Compound & Space group & System & Functional & Result & experiment \\
\hline
1T-HfS2 & - & - & HSE03 & theoretical band gap 1.44 eV & band gap = 1.96 eV (1T octahedral layered) \\
Li2 O6 Ta1 V1 & C2/m, No. 12 & with the lattice vectors of Li2TaNbO6 & r²SCAN+rVV10 & theoretical minimum direct band gap 1.919 eV & - \\